Compound & Space group & Case & Functional & Result & experimental value \\
\hline
β-W-type Nb$_{3}$In & - & under biaxial strain of +0.5% in the (110) plane & HSE06 & volume 18.5 Å³ per atom & unstrained Nb3In (Pm-3n): volume 18.64 Å³/atom (diffraction) \\
LaGd2In3 & P4/mmm & - & r2SCAN & elastic constant C13 48.47 GPa; elastic constant C33 91.11 GPa; elastic constant C44 49.39 GPa; largest spin moment on one atom 7.388 μB; Poisson's ratio (Hill average) 0.262; longitudinal speed of sound in a polycrystal 3.438 km/s & - \\
Fr$_{2}$Li$_{2}$ZnCuPo$_{4}$ & No. 21 & - & PET-MAD-S 1.6 (machine-learned potential) & volume 33.7 Å³ per atom & - \\
MgYNi$_{2}$Si$_{2}$ & No. 164 & - & PET-OMat-S (machine-learned potential) & elastic constant C44 54.78 GPa; Poisson's ratio (Hill average) 0.266; longitudinal speed of sound in a polycrystal 6.157 km/s; transverse speed of sound in a polycrystal 3.475 km/s; elastic Debye temperature 458.9 K & - \\